## Cs₃Sc₂Br₉ (R-3m)
r²SCAN+rVV10 results
net moment: 0.00 μB/atom

## Ti₂Nb₃ (I4/mmm)
PBE results
energy of formation: 0.04 eV/atom

## spinel mercury chromium sulfide, element: Cr
r²SCAN+U+V results
mean U by linear response in r2SCAN: 5.74 eV
mean V to the ligands by linear response in r2SCAN: 0.33 eV

## MnMoCl6 (C2)
r²SCAN results
volume: 25.5 Å³/atom

## MgNiF₆ (R-3), compare: mixture
PBE results
volume in PBE: 11.88 Å³ per atom
formation energy in PBE: -2.202 eV per atom

## RbGe₃AsS₅ (P1)
r²SCAN+rVV10 results
volume: 25.2 Å³/atom

## MnNiSn (F-43m)
r²SCAN+rVV10 results
energy of formation: -0.21 eV/atom

## Ba₇Ru₄O₁₅Br₂ (R-3m)
r²SCAN results
remark: the magnetic order is undecided
net moment: 0.07 μB/atom

## La₂AlCrO₆ (Fm-3m)
r²SCAN results
bulk modulus: 208 GPa

## KNaV₂O₆ (C2)
r²SCAN+U results
net moment: 0.00 μB/atom

## rhombohedral cesium germanium tribromide (R3m)
r²SCAN+rVV10 results
energy to give off solid Br: 1.04 eV per Br atom
mass that the first step gives off as Br: 35.9 %

## SmAgPb (P6₃mc)
PBE results
volume: 26.1 Å³/atom

## MnRuO₃ (P-1)
r²SCAN+rVV10 results
calculated band gap: 0.38 eV

## LaZn₂Ga₂ (I4/mmm)
r²SCAN results
volume: 19.5 Å³/atom

## Rb2BeF4 (Fddd)
r²SCAN results
volume: 18.2 Å³/atom
experiment: Rb2BeF4 (Pnma): volume = 16.21 Å³/atom (diffraction)

## AlAcSnBr₈ (I-4)
optB86b-vdW results
energy of formation: -1.31 eV/atom

## Ba2MnScO5 (Pbam)
r²SCAN+U results
largest atomic moment: 3.29 μB
magnetisation: 0.00 T
lead of parallel spins over the best other order: -10 meV per magnetic atom

## Lu₂Zr₂BS₃ (P-3m1)
PBE results
bulk modulus: 116 GPa

## CaFe3O6 (R-3)
r²SCAN+U results
largest atomic moment: 3.99 μB
magnetisation: 0.11 T
lead of parallel spins over the best other order: -79 meV per magnetic atom

## Zr₆CoTl₂ (P-62m)
r²SCAN results
shear modulus: 49 GPa
Young's modulus: 127 GPa

## Li₃CrO₄ (lithium chromate(V)) (Pmn2₁), u: 9.0, double counting: following, kelvin: 1200
PBEsol+DMFT at 1200 K with U = 9 eV, paramagnetic results
paramagnet's gap by DMFT: 0.0 eV
mass enhancement by DMFT: 1.9
electronic heat capacity coefficient γ by DMFT, per formula unit: 71.9 mJ/(mol K²)
paramagnet's largest lasting local moment along one axis by DMFT: 1.0 μB
largest instantaneous local moment along one axis by DMFT: 1.78 μB

## K2NpF6 (P-62m)
r²SCAN results
largest atomic moment: 2.60 μB
magnetisation: 0.00 T
lead of parallel spins over the best other order: -1 meV per magnetic atom

## PrPd₃O₄ (Pm-3n)
PBE results
remark: 4f moments left out
net moment: 0.00 μB/atom

## Ba₂Sc₂S₅ (Ima2)
r²SCAN+rVV10 results
density: 3.56 g/cm³
cohesive energy: 5.44 eV/atom

## CeCd₂F₈ (I-42m)
HSE06 results
calculated least direct gap: 4.34 eV

## BaFeO₃ (Cmcm)
r²SCAN+U results
density: 5.14 g/cm³
energy above competing phases: 121 meV/atom
experiment: BaFeO3 (perovskite type): density = 6.303 g/cm³ (X-ray cell volume)

## PH₄Cl₅ (Cm)
r²SCAN+D4 results
energy of formation: -0.56 eV/atom

## ZrMn₆Ge₅Si (P-6m2)
r²SCAN results
energy of formation: -0.32 eV/atom

## LiBO2 (I-42d)
r²SCAN results
oxidation limit against Li: 3.67 V
reduction limit against Li: 1.09 V
capacity for Li of the first step of oxidation: 308 mAh/g
capacity for Li of the first step of reduction: 507 mAh/g

## LuThFe4P4 (P4/mmm)
r²SCAN results
density: 8.84 g/cm³
energy above competing phases: 48 meV/atom
cohesive energy: 5.11 eV/atom
states at Fermi level: 0.40 per eV per atom

## Al₂VO₄ (Imma)
r²SCAN results
energy of formation: -2.95 eV/atom

## MnBr₃ (manganese tribromide) (R-3c)
r²SCAN results
energy of formation: -0.86 eV/atom